DFT results

compound & space group & case & theory & remark & result & measured \\
\hline
Ta$_{2}$GeP & Pc & - & DFT-r2SCAN & - & density 11.59 g/cm^3; average nearest-neighbor distance 2.544 Å; lattice constant a 4.817 Å; cell length b 4.812 Å; cell parameter along the c axis 6.237 Å; ∠(a, c) of the conventional cell 112.6 deg & - \\
θ-MnN & - & -3% uniaxial strain along [110] & EV93 & - & magnetic moment 0.0 Bohr magnetons per atom & - \\
AlMg$_{2}$NaS$_{4}$ & I$\bar{4}$2m & +2.4% biaxial strain in the (100) plane & LMBJ & - & computed VBM–CBM gap 4.9 eV & - \\
MoNbW$_{8}$ & P$\bar{1}$ & -1.5% biaxial strain in the (001) plane & DFT-HSE06 & doubtful & density of electronic states g(E) within roughly 0.2 eV on either side of the Fermi level 0.340 states/eV per atom & - \\
Sn$_{3}$Ge$_{5}$ & Cm & - & MACE-MPA-0 (machine-learned potential) & - & V/N 28 A^3/atom & - \\
FeMn$_{3}$Hf$_{2}$ & R$\bar{3}$m & +2% uniaxial strain along [0001] & OFR2 & - & magnetic moment 0.6 Bohr magnetons per atom & - \\
delafossite GaCuO$_{2}$ & - & - & HSE12s & - & computed VBM–CBM gap 2.8 eV & band gap 2.55 eV (powder, optical absorption) \\
Nb4S3Se5 & P3m1 & - & v2-sregTM & - & density of electronic states g(E) within roughly 0.4 eV on either side of the Fermi level 0.722 states/eV per atom & - \\
MgCa$_{2}$O$_{3}$ & P$\bar{3}$m1 & - & DFT-HSE06 & - & V/N 12 A^3/atom & - \\
AlPt$_{5}$P & P4/mmm & - & DFT-HSE06 & doubtful: it includes the strain energy of another functional's geometry & heat of formation -0.8 eV atom⁻¹ & - \\
Al$_{4}$GaN$_{5}$ & I4/m & +1.5% uniaxial strain along [001], other dimensions held & PET-OMAD-S (machine-learned potential) & - & E$_{strain}$ 2.444 meV per atom; stress along the uniaxial loading direction (positive for tension) 5.859 GPa & - \\
LiZrNO & P-6m2 & - & DFT (LDA) & - & computed direct band gap 1.576 eV & - \\